Q: What does r2SCAN+U give for PbCuP2O7 [P2_1/c]?
A: The lead 6s occupation number per atom is 1.9, the centroid of the occupied Pb 6s PDOS (E_VBM = 0) is -4.72 eV, the lead 6p occupation number per atom is 0.8, the centroid of the occupied Pb 6p PDOS (E_VBM = 0) is -3.78 eV, the copper 3d occupation number per atom is 9.2 and the centroid of the occupied Cu 3d PDOS (E_VBM = 0) is -3.24 eV.

Task: estimate the r2SCAN+rVV10 result for LiPaTiSe4 [Imma].
Answer: DOS at the Fermi level 0.33 per eV per atom

Task: estimate the r2SCAN meta-GGA result for Y6CoRh2 [P2_1/c].
Answer: total magnetic moment per atom 0.00 μB per atom

Task: estimate the r2SCAN+rVV10 result for Cd(NH3)2S [C2/c].
Answer: formation energy relative to the convex hull 38 meV atom⁻¹, energy of cohesion 3.21 eV atom⁻¹ and theoretical density 2.95 g/cm3

Q: What does HSE06 hybrid DFT give for ZnMnO(AsO4) [Pnma]?
A: The calculated band-gap energy is 2.58 eV.

Task: estimate the r2SCAN meta-GGA result for CaCr2P2 [I4/mmm].
Answer: absolute value of the nuclear quadrupole coupling constant of chromium 11.7 MHz, position of the highest-frequency peak in the chromium NQR spectrum 5.86 MHz, V_zz(P) 3.40 ×10²¹ V/m² and η of the EFG at P 0.00

Q: What does r2SCAN meta-GGA give for BaPdF6 [R-3]?
A: The m_e* is 4.20 m0.

Task: estimate the r2SCAN meta-GGA result for Ca2YSnO [P4/mmm].
Answer: V/N 21.9 Å3/atom

Q: What does r2SCAN meta-GGA give for YNi4In8 [I4/mmm]?
A: The interband part of Im ε(ω) at a photon energy of 0.5 eV is 61, the interband part of Im ε(ω) at a photon energy of 0.75 eV is 46, the interband part of Im ε(ω) at a photon energy of 1 eV is 37, the interband part of Im ε(ω) at a photon energy of 1.25 eV is 24, the interband part of Im ε(ω) at a photon energy of 1.5 eV is 21 and the interband part of Im ε(ω) at a photon energy of 2 eV is 25.

Q: What does r2SCAN meta-GGA give for Sc2Zr3 [R-3m]?
A: The DOS at the Fermi level is 1.39 per eV per atom.

Task: estimate the r2SCAN+U+rVV10 result for MnGa2Br2Cl6 [C2/m].
Answer: V_zz(Mn) -1.38 ×10²¹ V/m², η of the EFG at Mn 0.54, absolute value of the nuclear quadrupole coupling constant of manganese 11.0 MHz, position of the highest-frequency peak in the manganese NQR spectrum 3.15 MHz, V_zz(Ga) -4.92 ×10²¹ V/m² and η of the EFG at Ga 0.40

Q: What does r2SCAN meta-GGA give for Hf6Rh5Ir [Immm]?
A: The interband part of Im ε(ω) at a photon energy of 0.5 eV is 95, the interband part of Im ε(ω) at a photon energy of 0.75 eV is 37, the interband part of Im ε(ω) at a photon energy of 1 eV is 19, the interband part of Im ε(ω) at a photon energy of 1.25 eV is 15, the interband part of Im ε(ω) at a photon energy of 1.5 eV is 13 and the interband part of Im ε(ω) at a photon energy of 2 eV is 6.9.

Task: estimate the r2SCAN+rVV10 result for (N2H5)(N5) [P2_1/c].
Answer: m_e* 2.60 m0

Q: What does r2SCAN+U+rVV10 give for CsCu2TcBr8 [C2/m]?
A: The average QTAIM charge of Cs is 0.87 e, the average QTAIM charge of Cu is 0.58 e, the average QTAIM charge of Tc is 1.39 e and the average QTAIM charge of Br is -0.43 e.

Q: What does r2SCAN+rVV10 give for Ti5P2Te4 [R-3m]?
A: The average Bader volume of Ti is 10.6 Å3, the average Bader volume of P is 22.4 Å3 and the average Bader volume of Te is 31.8 Å3.

Q: What does r2SCAN meta-GGA give for CoNi3 [R-3m]?
A: The total magnetic moment per atom is 0.99 μB per atom.
In experiments on CoNi3 (alloy, Fm-3m), the saturation moment per atom is 0.9625 μB (magnetic induction).